Computed values

Calculations on Dy6O12Re [P2_1/c] with r2SCAN meta-GGA (remark: 4f moments left out) yield a magnetic moment of 0.00 μB per atom.
With r2SCAN meta-GGA, we obtain for the (11-20) Fe6Ge4Tb surface [R-3m] a surface energy per unit area of 1.46 J m-2.
Calculations on L21 Fe2MnSi with r²SCAN+DMFT at 600 K with a fixed double counting, paramagnetic, with an assumed rate for phonons yield a DMFT resistivity at 600 K of 193 μΩ cm and a paramagnetic DMFT Seebeck coefficient at 600 K of -30 μV K⁻¹.
Calculations on c-BN with r²SCANh yield an enthalpy of formation of -1.35 eV atom⁻¹. In experiments on it, the formation enthalpy is -266.1 kJ/mol (cubic (c-BN), 298 K).
With r2SCAN meta-GGA, we obtain for Lu6O12W [R-3] an a-axis lattice thermal conductivity at 300 K (r2SCAN, phonon BTE) of 3.72 W m⁻¹ K⁻¹, a r2SCAN lattice thermal conductivity κL in the b direction at 300 K from the phonon Boltzmann equation of 3.72 W m⁻¹ K⁻¹, a phonon thermal conductivity along the c axis at 300 K from r2SCAN Boltzmann transport calculations of 4.86 W m⁻¹ K⁻¹, a mean free path above which phonons carry half of the heat at 300 K (Boltzmann transport, r²SCAN) of 53.1 nm, a κL (avg., isotopically pure, 300 K, r2SCAN-BTE) of 4.10 W m⁻¹ K⁻¹ and a four-phonon (4ph) share of scattering among the phonons responsible for heat transport at 300 K from the Peierls–Boltzmann equation in r2SCAN of 12.9 %.
With r2SCAN meta-GGA, we obtain for CaB2C14 [Cmm2] a mean linear thermal expansion coefficient at 300 K within the full quasi-harmonic approximation (r2SCAN) of 0.0 ppm/K and a fraction of the positive contribution to thermal expansion canceled by modes with negative Grüneisen parameters at 300 K (r2SCAN) of 100 %.
With r2SCAN meta-GGA, we obtain for ordered In0.5Ga0.5As0.25P0.75 [C2] a modulus of rigidity (G) of 42 GPa and a modulus of elasticity of 107 GPa.
With r2SCAN meta-GGA, we obtain for BiRh3Sn2 [P6/mmm] a modulus of rigidity (G) of 71 GPa and a modulus of elasticity of 183 GPa.
Calculations on OZr2 [P-3m1] with r2SCAN meta-GGA yield an average volume per atom of 16.1 Å³ per atom.
With phonons at Γ and the response to a field (r²SCAN+rVV10), we obtain for Cu2GeTe4Zn [Pc] (temperature: 600, bands: hse06, carriers: holes, doping: 19) a low-frequency dielectric constant used as input to AMSET of 14.4 and an effective polar optical phonon energy of 22 meV.
With r2SCAN meta-GGA, we obtain for Cu5Li2Zn5 [Pmm2] a ratio of the second-largest to the largest principal plasma energy of 0.99, a planar-surface αs of 17 %, a T_vis (daylight, 10 nm thick film) of 52 %, a −ε1/ε2 at 532 nm of 2.23, a reflectance at 532 nm of 78 % and a polarised reflectance contrast ΔR at 532 nm of 2 points.
With r²SCAN+rVV10, we obtain for PtTe3 [Ia-3d] a compression modulus of 78 GPa.
Calculations on Tl2SnSiTe4 [P21/c] with r²SCAN+rVV10 yield a mass density of 6.47 g/cc, an energy above the convex hull of competing phases of 17 meV atom⁻¹ and a cohesive energy per atom of 3.13 eV atom⁻¹.
Calculations on Mo3AlGe3Si2 [C2] with r2SCAN meta-GGA yield an enthalpy of formation of -0.25 eV atom⁻¹.
With r2SCAN meta-GGA, we obtain for Al2BaGa2 [I4/mmm] a spin polarization of the current (negative for minority spin) of 0.00 %, a lowest plasma frequency ωp along any direction of 2.41 eV, a ħω_p (largest principal component) of 4.21 eV, a ρλ of 26.4 10⁻¹⁶ Ω m², a resistivity times electron mean free path along the axis where the product is smallest of 21.2 10⁻¹⁶ Ω m² and a ρλ along the worst axis of 52.4 10⁻¹⁶ Ω m².
Calculations on CsO3Ta [Pbcm] with PBE0 yield a magnetic moment of 0.00 μB per atom.
Calculations on Na4Li3Se [P4/nmm] with r2SCAN meta-GGA (remark: the magnetic order is undecided) yield a largest atom-resolved magnetic moment of 0.05 μB, a spontaneous magnetization of 0.02 T and an absolute value of the spin polarization at EF of 8 %.
With AMSET without the carriers' screening of phonons (r²SCAN's bands fitted to HSE06's, with spin-orbit coupling), we obtain for Y3AgCuAuTe6 [Cm] a relative contribution of polar optical phonons to hole scattering in the pure crystal at 900 K of 97 %, a best-to-worst-axis S²σ ratio at 900 K from AMSET, at the hole concentration that maximises the best-axis S²σ of 3.6, a peak thermoelectric power factor (PF) for holes along the most favorable axis calculated with AMSET at 900 K of 12.0 μW/(cm K²), an AMSET electrical conductivity at 900 K for a hole concentration of 10¹⁹ cm⁻³ of 23 S/cm and a μp from AMSET at 900 K and 10¹⁹ holes/cm³ of 14 cm²/Vs.
Calculations on Bi4Li3MgSn4Y4 [Amm2] with r²SCAN+rVV10 yield a hyperbolic bandwidth of 0.00 eV, a chroma in the L*a*b* color space of 6, a L* of 79, an a* of 0.00, a b* color value (+ yellow, − blue) of 6 and a minimum plasma energy over polarizations of 1.24 eV.
Calculations on C2TiW [R-3m] with r2SCAN meta-GGA yield a modulus of rigidity (G) of 230 GPa and a modulus of elasticity of 557 GPa.
Calculations on O2Te [Pca2_1] with HSE06+D3 yield an enthalpy of formation of -0.92 eV atom⁻¹. When O2Te (P41212) is measured, the formation enthalpy is -77.1 kcal/mol (298 K).
With r²SCANh, we obtain for delafossite CuScO2 [R-3m] a calculated band-gap energy of 3.28 eV. Measurements on it find an optical gap of 3.88 eV (3-layer polytype, powder, UV-vis absorption spectra).
Calculations on MgO6Pd3 [Cmmm] (element: Mg) with harmonic phonons in HSE06 (as a correction to r²SCAN's) yield a wavenumber of the lowest-lying q = 0 optical phonon at the HSE06 level (negative for an unstable mode) of 152 cm-1, a HSE06 hybrid-functional frequency of the top Gamma-point mode excluding the LO shift of 756 cm-1, a HSE06 frequency of the lowest cell-doubling zone-boundary mode (imaginary modes shown as negative) of 55 cm-1, a largest imaginary phonon frequency (HSE06, given as negative, 0 if none) of 0 cm-1, a highest HSE06 phonon frequency of 781 cm-1 and an average phonon frequency (HSE06) of 416 cm-1.
Calculations on ordered Na0.25Li2.75P [P3m1] with r²SCAN+rVV10 yield a compression modulus of 40 GPa.
With Boltzmann equation in r²SCAN, we obtain for zircon GdO4V (remark: without scattering by spins) a r2SCAN Boltzmann-transport lattice thermal conductivity anisotropy (highest/lowest direction) at 300 K of 1.24, a 300 K lattice thermal conductivity (LTC) in the lowest-κ direction from r2SCAN Boltzmann transport calculations of 7.51 W m⁻¹ K⁻¹ and an orientationally averaged κ_lat at 300 K from r2SCAN of 8.1 W m⁻¹ K⁻¹. As measured, it has a thermal conductivity of 9.5 W/(m K) (single crystal, along c, undoped, approximate literature average).
With r²SCAN+U with the gap of HSE06, with independent particles, we obtain for O4RhV [P4_3] a thin-film extinction coefficient (k) at λ = 365 nm of 1.89 and a film refractive index at 365 nm of 2.62.
With r²SCAN, from the optical spectrum, we obtain for In3N2Y7 [Cmmm] a plasma frequency of the Drude term of 2.12 eV.
Calculations on Be3Se4Zn [R3m] with HSE06 hybrid DFT yield a calculated smallest direct band-gap energy Eg,dir of 3.88 eV, a calculated band gap including spin-orbit coupling of 2.92 eV, a mass density of 4.57 g/cc and an energy above the convex hull of competing phases of 39 meV atom⁻¹.
Calculations on the (01-12) Bi2Cs6Pt surface [R-3m] with r2SCAN meta-GGA (remark: perhaps lowered by a distortion) yield a surface energy per unit area of 0.14 J m-2.
With DFT (PBEsol), we obtain for Be2Co2Si [I4/mmm] (remark: the magnetic order is undecided) a largest atom-resolved magnetic moment of 0.18 μB, a spontaneous magnetization of 0.09 T, an absolute value of the spin polarization at EF of 56 % and an energetic preference for ferromagnetism over the lowest-lying alternative ordering of 3 meV per magnetic atom.
Calculations on BiScO3 [R-3] (carriers: electrons) with HSE06 hybrid DFT yield a smallest HSE06 direct gap between the first and second conduction bands near the band edge (up to 5 eV) of 1.41 eV.
Calculations on SrZnOS [P63mc] with r2SCAN meta-GGA yield a magnetic moment of 0.00 μB per atom.